DFT results

Calculations on MnSc4S5 (I4/m) with r2SCAN+rVV10 yield an atomic volume of 17.4 Å^3/atom.
With DFT (r2SCAN), we obtain for Nb₂VC₂ (R3m, no. 160) an atomic volume of 12.1 Å^3/atom.
Calculations on Na₂FeO₃ (C2/c, no. 15) with r2SCAN+U yield an atomic volume of 12.4 Å^3/atom.
Calculations on RbAlS₂ (I4̄, no. 82) with r2SCAN+rVV10 yield an atomic volume of 25.3 Å^3/atom.
Calculations on MgAlGe (P4/nmm) with DFT (PBE) yield an atomic volume of 19.3 Å^3/atom.
With hybrid DFT (HSE06), we obtain for NiMnF₆ (R3̄, no. 148) an atomic volume of 12.2 Å^3/atom.
With DFT (r2SCAN), we obtain for BaHfF₆ (Fm3̄m, no. 225) an atomic volume of 24.4 Å^3/atom.
With r2SCAN+rVV10, we obtain for K2TlAc3Se6 (P-3m1) an atomic volume of 33.9 Å^3/atom.
With r2SCAN+U, we obtain for KNiMoF6 (F-43m) an atomic volume of 14.9 Å^3/atom.
Calculations on NaBF4 (I-4) with DFT (r2SCAN) yield an atomic volume of 21.3 Å^3/atom. Experimentally, NaBF4 (Cmcm) has a volume of 12.11 Å³/atom (diffraction).
Calculations on RbSbAs (C2/m, no. 12) (non-spin-polarized) with r2SCAN+rVV10 yield an atomic volume of 35.0 Å^3/atom.
With DFT (r2SCAN), we obtain for Sm4MgCu (F-43m) an atomic volume of 28.6 Å^3/atom.